Simulation summary

formula & symmetry & theory & volume [Å³ per atom] & experiment \\
\hline
F$_{4}$IrO$_{2}$Rb$_{2}$ & C2/m, #12 & HSE06 hybrid DFT & 17.3 & - \\
Ra$_{2}$YMoO$_{6}$ (radium yttrium molybdenum oxide) & Fm$\bar{3}$m, #225 & PET-MAD-S 1.6 (machine-learned potential) & 15.4 & - \\
Nb$_{3}$Rh$_{2}$Cu$_{2}$Al intermetallic & Pmm2, #25 & PET-OMAD-S (machine-learned potential) & 14.8 & - \\
Y$_{6}$Rh$_{4}$Zn$_{3}$Au$_{3}$ intermetallic & Amm2, #38 & DFT (PBEsol) & 19.9 & - \\
tetragonal lithium aluminum selenide & I$\bar{4}$2d, #122 & HSE06 hybrid DFT & 23.2 & - \\
Br$_{2}$Cl$_{4}$K$_{2}$S & I4/m, #87 & DFT (PBEsol) & 26.5 & - \\
Mn$_{2}$NPY & Cmcm, #63 & r2SCAN meta-GGA & 13.4 & - \\
YInSe$_{3}$ (yttrium indium selenide) & R3c, #161 & DFT (PBEsol) & 26.8 & - \\
Co4CuNi3P4 & I-42m & DFT (PBEsol) & 10.7 & - \\
YbAu$_{2}$Si$_{2}$ (ytterbium gold silicide) & I4/mmm, #139 & DFT (PBEsol) & 18.1 & - \\
Sr$_{5}$Ta$_{4}$O$_{15}$ (strontium tantalum oxide) & P$\bar{3}$m1, #164 & r2SCAN meta-GGA & 13.4 & - \\
Ga2AlAs3 & Cc & DFT (PBEsol) & 22.7 & - \\
NiCu$_{5}$ intermetallic & Amm2, #38 & EAM (force field) & 11.8 & - \\
Hf$_{3}$AlN (hafnium aluminum nitride) & Cmcm, #63 & MS-PBEl & 16.6 & - \\
AsB$_{2}$P & P$\bar{4}$m2, #115 & MACE-MPA-0 (machine-learned potential) & 12.7 & - \\
Ca$_{2}$HgBr$_{6}$ (calcium mercury bromide) & C2/m, #12 & MACE-MPA-0+D3(BJ) (machine-learned potential) & 31.2 & - \\
Zr2In & Cmcm & HSE06 hybrid DFT & 22.3 & - \\
A15 V3Si & Pm-3n & PET-OMat-S (machine-learned potential) & 13.0 & volume 13.15 Å³/atom (diffraction) \\
Ti5AlSn2 & I4/mcm & r²SCAN+D3(BJ)-ATM & 17.8 & - \\
Ti$_{6}$CrMnIr$_{4}$ intermetallic & Amm2, #38 & r2SCAN meta-GGA & 14.3 & - \\
Br$_{4}$Cl$_{8}$CsRb$_{3}$Te$_{2}$ & P$\bar{4}$m2, #115 & DFT (PBEsol) & 31.7 & - \\
CaPdPtGe$_{2}$ (calcium palladium platinum germanide) & I$\bar{4}$m2, #119 & r2SCAN meta-GGA & 18.8 & - \\
ScAg3Zn8 & P3m1 & DFT (PBEsol) & 15.1 & - \\
Bi$_{4}$Lu$_{7}$N$_{4}$Y & I$\bar{4}$2m, #121 & DFT (PBEsol) & 21.5 & - \\
W$_{3}$B$_{4}$ (tungsten boride) & Immm, #71 & DFT (PBEsol) & 9.6 & - \\
HgINO$_{3}$ & Pnma, #62 & rVV10 & 20.3 & - \\
Au$_{6}$In$_{3}$Sb$_{2}$ (gold indium antimonide) & P2$_{1}$/c, #14 & r²SCAN+D3(BJ)-ATM & 21.8 & - \\
As$_{4}$CdSi$_{2}$Zn & I$\bar{4}$, #82 & SevenNet-l3i5 (machine-learned potential) & 23.6 & - \\
Nb$_{5}$VNi$_{2}$ intermetallic & P$\bar{4}$m2, #115 & SOGGA & 15.2 & - \\
AsBa$_{2}$In$_{2}$P$_{3}$Sr & Cm, #8 & MACE-MPA-0+D3(BJ) (machine-learned potential) & 28.2 & - \\
As$_{3}$Cd$_{2}$Ge$_{2}$P & C2, #5 & PET-MAD-S 1.6+D3(BJ) (machine-learned potential) & 24.1 & - \\
Au$_{4}$Cu$_{5}$Zn intermetallic & C2/m, #12 & r2SCAN meta-GGA & 14.2 & - \\